DFT results

| Compound | System | Method | Volume [Å³ per atom] | experiment |
|---|---|---|---|---|
| pyrite-type LiO2 | at p = 10 GPa | LDA | 7.6 | LiO2 (Fm-3m) at ambient pressure: volume = 8.59 Å³/atom (diffraction) |